Simulation summary

| Formula | Symmetry | Case | Method | Remark | Volume [Å³/atom] | experimental value |
|---|---|---|---|---|---|---|
| TiPt2Al5 | I4/mmm | -2.4% uniaxial strain along [100] | EAM (force field) | - | 15.8 | - |
| C6H5FN2 | P-1 | at a pressure of 3 GPa | r2SCAN+D4 | - | 8.6 | - |
| Na2ZnSiTe4 | I-4 | - | HSE06 | - | 33.3 | - |
| Zr2PbP | P63/mmc | - | r²SCAN | - | 21.8 | - |
| Ag4Sn3Se8 | R-3m | -1.6% equibiaxial strain in (11-20) | r²SCAN | - | 24.6 | - |
| Pb2HgSe3 | Immm | - | r²SCAN | - | 27.6 | - |
| ZnTe | P42/mnm | - | PET-OMat-S (machine-learned potential) | - | 31.2 | ZnTe (F-43m): volume 28.22 Å³/atom (diffraction) |
| RbKNaP | P63mc | - | LDA | - | 29.5 | - |
| Co3CuAl3 | R3m | - | r²SCAN | - | 12.7 | - |
| HfPt7 | Fm-3m | - | PET-OMAD-S (machine-learned potential) | - | 15.4 | - |
| Y2Ni4AlGe3 | P-4m2 | [100] axis strained uniaxially by -3% | SevenNet-0 (machine-learned potential) | - | 15.9 | - |
| La2Hf2O5Se2 | I4/mmm | - | r²SCAN | - | 18.4 | - |
| Zr2Ti3Si4 | P21/c | - | GGA-PBEsol | - | 15.9 | - |
| ordered Cd0.75Hg0.25S | Amm2 | -0.75% equibiaxial strain in (010) | r²SCAN | - | 26.8 | - |
| tetragonal CaTiO3 | I4/mcm | -3% biaxial strain in the (001) plane | r²SCAN | - | 10.8 | unstrained CaTiO3 (I4/mcm): volume 11.76 Å³/atom (298 K, diffraction) |
| ZrNi2Si2 | I4/mmm | - | SevenNet-l3i5 (machine-learned potential) | - | 13.8 | volume 13.61 Å³/atom (diffraction) |
| rutile SnO2 | P42/mnm | -0.75% equibiaxial strain in (100) | MACE-MPA-0 (machine-learned potential) | - | 12.5 | unstrained SnO2 (P42/mnm): volume 11.92 Å³/atom (diffraction) |
| ZrTiO4 | Pmmm | -1.2% uniaxial strain along [010] | GGA-PBEsol | - | 11.5 | - |
| CaSbS2F | P4/nmm | - | r2SCAN+D3(BJ) | - | 20.1 | - |
| P2S3 | Pnma | - | r2SCAN+D3(BJ) | - | 20.3 | - |
| MnNi2P | P4/mmm | - | r²SCAN | - | 11.2 | - |
| Cd3GeO | Pm-3m | - | r²SCAN | - | 19.0 | - |
| CaCrO2 | P4/mmm | - | r²SCAN | not the ground state | 12.1 | - |
| La3FeO6 | Cmc21 | opposite spins on successive (001) layers | GGA-PBEsol | - | 15.4 | - |